Simulation summary

Crystal & Symmetry & System & Functional & Remark & Result & expt. \\
\hline
SnSe2 & R-3m & - & HSE06+D3(BJ) & - & calculated band gap 0.73 eV & SnSe2 (P-3m1): band gap 1.31 eV (indirect absorption edge at 5-300 K) \\
HfIrCu & Cmcm & +1.6% biaxial strain in the (010) plane & HSE12+SOC & - & calculated band gap 0.00 eV & - \\
Bi$_2$O$_2$S (bismuth oxysulphide) & Pnnm & at 8 GPa & r2SCAN meta-GGA & - & lattice constant a 3.761 Å; lattice constant b 11.65 Å; lattice constant c 3.760 Å; density 9.721 g/cm³; mean distance to the nearest neighbour 2.441 Å; shortest distance from S to its first shell of neighbours 3.122 Å & Bi2O2S (Pnnm): a = 3.874 Å (X-ray diffraction, on the paper's own axes) \\
La$_2$Pd$_2$PBiO$_2$ & P4mm & - & r2SCAN meta-GGA & - & lowest optical phonon at the zone centre (negative if imaginary) 44.07 cm⁻¹ & - \\
YSc$_2$GaC & P4/mmm & - & AM05 & - & density of states within about 0.2 eV of the Fermi level 0.263 states/eV per atom & - \\
NaH$_2$N & Pmmn & - & r2SCAN meta-GGA & without LO-TO splitting & highest zone-center phonon 3455 cm-1 & NaH2N (Fddd): highest zone-centre phonon 3258 cm⁻¹ (powder, 295 K, Raman spectroscopy) \\
ZnLa$_2$VO$_6$ & R-3 & - & MS-PBEl & - & magnetic moment 0.10 μB/atom & - \\
W$_2$MnRu & Fm-3m & - & r2SCAN+SOC & - & magnetic moment 0.57 μB/atom & - \\